[M08-SO] rubidium tetrachloroaurate (RbAuCl4) (space group C2/c, #15), sulfur substituting for chlorine (4-fold site), 1 of 24 replaced: calculated widest gap near the Fermi level = 4.998 eV, calculated gap between filled and empty levels = 4.998 eV, net spin moment of the cell = 1 μB, largest spin moment on one atom = 0.578 μB; vs lab value: undoped RbAuCl4 (layered ABX4 type, monoclinic, C2/c): optical gap = 2.37 eV (powder absorption spectroscopy)
[TASK] ordered Hf0.8Zr0.2SSe (space group P3m1, #156): calculated widest gap near the Fermi level = 1.048 eV, calculated gap between filled and empty levels = 1.048 eV
[LAK] SrPtO3 (space group Cmcm), neutral Pt vacancy, 30-atom cell (remark: doubtful: the moment doesn't fit the electron count, so bands are partly filled on this k-mesh): calculated widest gap near the Fermi level = 0.718 eV, calculated gap between filled and empty levels = 0.000 eV
[DD-PBE0] Ga3BP4 (space group Amm2, #38), neutral phosphorus self-interstitial, supercell of 32 atoms: calculated widest gap near the Fermi level = 0.311 eV, calculated gap between filled and empty levels = 0.000 eV
[HSE06 hybrid DFT] ordered Sn0.1Si0.9 (space group I-4, #82): calculated widest gap near the Fermi level = 1.144 eV, calculated gap between filled and empty levels = 1.144 eV
[r2SCAN meta-GGA] Cd3STe2 (space group P3m1, #156): calculated widest gap near the Fermi level = 0.569 eV, calculated gap between filled and empty levels = 0.569 eV
[DD-RSH-CAM] NbCl3Br (space group C2/m, #12): calculated widest gap near the Fermi level = 2.910 eV, calculated gap between filled and empty levels = 2.910 eV
[evGW@r2SCAN] ordered Rb0.5Li0.5Cl (space group Cmcm, #63), neutral lithium monovacancy, supercell of 48 atoms (remark: doubtful): calculated widest gap near the Fermi level = 4.594 eV
[HSE06 hybrid DFT] chalcopyrite CuAlSe2 (space group I-42d), Ta substituting for Cu, 1 in 8: calculated widest gap near the Fermi level = 0.826 eV, calculated gap between filled and empty levels = 0.000 eV, net spin moment of the cell = 3.999 μB, largest spin moment on one atom = 1.928 μB; vs lab value: undoped CuAlSe2 (I-42d): band gap = 2.67 eV (direct)
[HSE06 hybrid DFT] ordered Hf0.75Ti0.25O2 (space group P-43m, #215), nitrogen substituting for oxygen (3-fold site), 1 of 16 replaced: calculated widest gap near the Fermi level = 2.801 eV, calculated gap between filled and empty levels = 2.801 eV, net spin moment of the cell = 1 μB, largest spin moment on one atom = 0.538 μB
[HSE06 hybrid DFT] β-magnesium molybdate, gallium substituting for magnesium (site 2 of 2), x_Ga = 12.5%: calculated widest gap near the Fermi level = 3.418 eV, calculated gap between filled and empty levels = 1.400 eV, net spin moment of the cell = 1 μB; vs lab value: undoped MgMoO4 (C2/m): band gap = 4.97 eV (single crystal, optical absorption edge)
[HISS] MgCdZn4O6 (space group Pm, #6), neutral oxygen monovacancy (site 4 of 6), supercell of 24 atoms: calculated widest gap near the Fermi level = 2.685 eV, calculated gap between filled and empty levels = 2.685 eV
[HSE06 hybrid DFT] MgY2Te4 (space group I41/amd), Se substituting for Te, 1 in 16: calculated widest gap near the Fermi level = 1.282 eV, calculated gap between filled and empty levels = 1.282 eV
[DFT-LDA] K2P3 (space group Fmmm, #69): calculated widest gap near the Fermi level = 0.483 eV, calculated gap between filled and empty levels = 0.483 eV
[r2SCAN meta-GGA] indium vanadate-V, copper substituting for vanadium, 1 of 4 replaced: calculated widest gap near the Fermi level = 1.283 eV, calculated gap between filled and empty levels = 0.454 eV
[DFT (PBEsol)] ScCr2AlO6 (space group R3): calculated widest gap near the Fermi level = 1.492 eV, calculated gap between filled and empty levels = 1.492 eV